The (112) facet of D022 TiAl3 was studied in r²SCAN, where its surface energy per unit area equals 1.62 J/m².

CdZn3Se4 (P-43m) was studied in r2SCAN+rVV10, where its ΔE_f equals -0.79 eV per atom.

Within r²SCAN, the (0001) facet of AlGePo (R-3m) is found to have a surface energy per unit area of 0.04 J/m².

Within HSE, NbVO4 (niobium vanadium oxide) (Pbcn) is found to have a theoretical E_gap of 1.89 eV.

Measurements on CdTiO3 (perovskite, Pnma) find a bulk modulus of 212 GPa (adiabatic aggregate value). Within r2SCAN+rVV10, ferroelectric perovskite CdTiO3 (Pna2_1) is found to have a bulk modulus K of 183 GPa.

Within r2SCAN+rVV10, Sc7Si2Te2 (Imm2) is found to have a shear modulus of 44 GPa and a Young's modulus of 112 GPa.

The (310) surface of Bi2TiO5 (Cmc21) was studied in r²SCAN, where its surface energy per unit area equals 0.63 J/m².

Within the study of a defect (r2SCAN+rVV10, against HSE06's band edges), Sn_Sb in CuAu-ordered InGaSb2 (P-4m2) is found to have a defect formation energy for a midgap Fermi level, minimized over the allowed atomic chemical potentials of 0.31 eV.

Experimentally, CaMnGe2O6 (C2/c) has a band gap of 3.44 eV (powder, diffuse reflectance). Within r2SCAN+U, CaMnGe2O6 (C2/c) is found to have a theoretical E_gap of 1.96 eV.

Within r2SCAN+rVV10, olivine-type Mg2SiS4 is found to have a STH level depth of 0.73 eV and a self-trapped hole (STH) binding energy of 0.052 eV.

Within r2SCAN+rVV10, Sc3PdAl3Ge2 (scandium palladium aluminum germanide) (P-62m) is found to have a crystallographic density D_x of 4.97 g/cm3, an energy relative to competing phases of -39 meV per atom, a cohesive energy of the solid of 4.90 eV per atom and a DOS(E_F) of 0.42 per eV per atom.

Within r2SCAN+rVV10, CsYSe2 (cesium yttrium selenide) (R-3m) is found to have a crystallographic density D_x of 4.93 g/cm3, an energy relative to competing phases of -88 meV per atom and a cohesive energy of the solid of 4.68 eV per atom.